Simulation summary

| compound | space group | measured | theory | remark | volume per atom [A^3/atom] |
|---|---|---|---|---|---|
| Al<sub>2</sub>SbAs | P-4m2 | - | PET-OMat-S (machine-learned potential) | - | 26.8 |
| K<sub>3</sub>B<sub>2</sub>Ta<sub>3</sub>O<sub>12</sub> | P-62m | volume 13.02 Å³/atom (diffraction) | r2SCAN | - | 13.2 |
| WC-type tantalum(IV) carbide | - | TaC (Fm-3m): volume 11.04 Å³/atom (diffraction) | PBEsol | - | 11.3 |
| platinum (Pt) | Fm-3m | volume 15.09 Å³/atom (diffraction) | r2SCAN | - | 15.3 |
| Ga<sub>2</sub>In<sub>4</sub>P<sub>3</sub>As<sub>3</sub> | Cm | - | r2SCAN | - | 25.1 |
| Hf<sub>3</sub>C<sub>2</sub>N | Immm | - | PBEsol | - | 11.9 |
| SnPb<sub>2</sub>SeTe<sub>2</sub> | Imm2 | - | PET-OMat-S (machine-learned potential) | - | 32.9 |
| Cd<sub>4</sub>TeSe<sub>3</sub> | P-43m | - | bond-order (force field) | - | 29.1 |
| L12 PtFe<sub>3</sub> | - | volume 12.97 Å³/atom (diffraction) | SevenNet-l3i5 (machine-learned potential) | - | 13.1 |
| Ru<sub>3</sub>TiSc<sub>2</sub> | P-3m1 | - | PET-OMat-S (machine-learned potential) | - | 15.8 |
| InAuSeTe | R3m | - | PET-OMat-S (machine-learned potential) | - | 32.1 |
| TaV2B6 | R-3m | - | PET-MAD-S 1.6 (machine-learned potential) | - | 8.2 |
| Pb<sub>2</sub>Cs<sub>2</sub>Cl<sub>3</sub>IBr<sub>2</sub> | Pmm2 | - | LDA | - | 37.2 |
| TiGeSi<sub>2</sub>N<sub>4</sub>O<sub>2</sub> | P1 | - | PBEsol | - | 13.4 |
| ZnCu<sub>3</sub> | R-3m | - | MACE-MPA-0 (machine-learned potential) | - | 12.6 |
| Ge2Bi2Se2Te3 | Cm | - | LDA | - | 29.0 |
| Ni<sub>3</sub>ZnO<sub>4</sub> | Pm-3m | - | r2SCAN | not the ground state; doubtful | 9.3 |
| Ge3Hf3N8 | C2 | - | PET-MAD-S 1.6+D3(BJ) (machine-learned potential) | - | 12.3 |
| Pd<sub>3</sub>TaTi<sub>2</sub>SiGe<sub>2</sub> | Pm | - | r2SCAN | - | 15.4 |
| Sn<sub>2</sub>PbO<sub>3</sub> | P2<sub>1</sub>/m | - | LDA | - | 17.5 |
| Si<sub>2</sub>CSn | Cm | - | r2SCAN | - | 17.8 |
| Nb<sub>4</sub>CN<sub>3</sub> | Pm-3m | - | PBE | - | 10.9 |
| Al<sub>5</sub>Pt<sub>2</sub>Ni<sub>2</sub>Ir | Cm | - | MACE-MPA-0 (machine-learned potential) | - | 14.8 |
| Ga<sub>3</sub>InSb<sub>4</sub> | P-43m | - | PET-MAD-S 1.6 (machine-learned potential) | - | 30.4 |